Calculated properties

Compound, Space group, Case, Functional, Remark, Result, measured
Cr₃Au₉B₅, Amm2, -, PBE, -, volume 14.4 A^3/atom, -
GeSi₃C₃Sn, P3m1, -, PET-OMat-S (machine-learned potential), -, bulk modulus B 129 GPa, -
LiNiF₄, Cmmm, -, LDA, -, magnetic moment 0.17 μB/atom, -
wurtzite AlN, P6₃mc, "(0001) biaxial strain, ε∥ = +1.5%, ε⊥ = 0", PBE, -, εs 9.1, "unstrained AlN (hexagonal, P63mc): static permittivity 8.5"
A15 Nb₃Ge, Pm3̄n, -, PBEsol, -, volume 16.6 A^3/atom, volume 17.25 Å³/atom (diffraction)
Pt₃Hg₃Ga₂, Pmm2, -, PET-OMat-S (machine-learned potential), doubtful: it relaxed to a cell whose proportions differ from the given one's by over 8%, formation energy from the elements -0.05 eV atom⁻¹, -
In₂GaAl₃N₆, Cm, -, PET-MAD-S 1.6+D3(BJ) (machine-learned potential), -, volume 12.0 A^3/atom, -
SnSi₃, P4̄m2, ε_biax = +2% in the (110) plane, SevenNet-0 (machine-learned potential), -, minimum optical phonon frequency ω_min at the Γ point (imaginary modes negative) 124.0 cm^-1, -
CO2, P3221, -, PBEsol, -, ρ 3.397 g/cc; average nearest-neighbour interatomic distance 1.394 Å; lattice parameter a 4.028 Å; c lattice constant 4.593 Å; shortest distance between carbon and a neighbouring atom 1.394 Å, "CO2 (solid, Pa-3): density 1530 kg/m³ (194 K)"
HfReS₂Se₂, P3m1, -, PBE+D3(BJ), -, volume 20.5 A^3/atom, -
cubic CsPbF3, Pm-3m, +0.5% uniaxial strain along [111], HSE06@PBE, -, calculated Eg^dir 3.309 eV, -
TlCrS2, R-3m, -, PBE, not the ground state, calculated energy band gap 0.00 eV, -